DFT (LDA) gives ordered Hg₀.₅Zn₀.₅S₀.₅Se₀.₅ (R3m) ((0001) biaxial strain, ε = -1.5%) an atomic volume of 22.8 A^3/atom.

DFT-PBE gives ScAlN2 (R-3m) (+1% biaxial strain in the (11-20) plane) an atomic volume of 10.2 A^3/atom.

DFT-PBEsol gives cubic SrHfO3 (Pm-3m) (at 8 GPa) an atomic volume of 13.4 A^3/atom.

DFT-PBE gives Cr4NiP (P4/mcc) an atomic volume of 11.5 A^3/atom.

vdW-DF gives NbWIr2O8 (Pm) an atomic volume of 11.8 A^3/atom.

DFT-PBE predicts that Cr₇Hg₄Zn₂Al₂ (Fd3̄m) has an atomic volume of 16.9 A^3/atom.

DFT-r2SCAN predicts that Ti₂MoAlC₂ (P6₃mc) (at 7.5 GPa) has an atomic volume of 11.9 A^3/atom.

MACE-MPA-0 (machine-learned potential) predicts that MgTi4O8 (R-3m) (+1% biaxial strain in the (0001) plane) has an atomic volume of 11.8 A^3/atom.

PBE+D3(BJ) predicts that NaInO₂ (R3̄m) has an atomic volume of 15.7 A^3/atom.

PET-MAD-S 1.6 (machine-learned potential) predicts that rock salt LiCl (Fm3̄m) (-2% axial strain in the [111] direction) has an atomic volume of 16.6 A^3/atom. When unstrained LiCl (Fm-3m) is measured, the volume is 17.00 Å³/atom (diffraction).

SevenNet-l3i5+D3(BJ) (machine-learned potential) predicts that In4GeO8 (C2/m) has an atomic volume of 13.7 A^3/atom.

DFT-PBEsol predicts that HfVO₄ (P4̄m2) has an atomic volume of 9.9 A^3/atom.

DFT-r2SCAN gives PbSi4Ge5 (I-4m2) an atomic volume of 23.1 A^3/atom.

DFT-r2SCAN gives TiRuIrAl (P4mm) (at 9 GPa) an atomic volume of 13.5 A^3/atom.

DFT-PBE gives HfTa₃Si₄ (Pmm2) an atomic volume of 16.5 A^3/atom.

DFT-PBEsol predicts that Ti₂N₂O (Cmc2₁) has an atomic volume of 16.3 A^3/atom.

rVV10 predicts that VReTe₄ (P6̄m2) (at 3 GPa) has an atomic volume of 24.9 A^3/atom.

DFT-PBE gives Sr2AlNbO6 (P4/mmm) an atomic volume of 12.3 A^3/atom.

DFT-PBEsol predicts that ordered Hf₀.₂₅Zr₀.₂₅Ti₀.₅GeSi (C2) (+1.2% axial strain in the [100] direction) has an atomic volume of 15.9 A^3/atom.

PBE+D3(BJ) predicts that MoReS₂Se₂ (P6̄m2) (-0.5% axial strain in the [11̄00] direction) has an atomic volume of 18.0 A^3/atom.

DFT (LDA) predicts that Hf₂NTe (Pmm2) has an atomic volume of 16.9 A^3/atom.

SevenNet-l3i5 (machine-learned potential) gives InLi7O4 (C2/m) an atomic volume of 13.3 A^3/atom.

DFT-r2SCAN gives AgZr₂ (I4/mmm) an atomic volume of 21.3 A^3/atom. As measured, it has a volume of 21.08 Å³/atom (diffraction).

DFT-PBE gives KLaZr2O6 (I-42m) (+0.8% biaxial strain in the (001) plane) an atomic volume of 14.3 A^3/atom.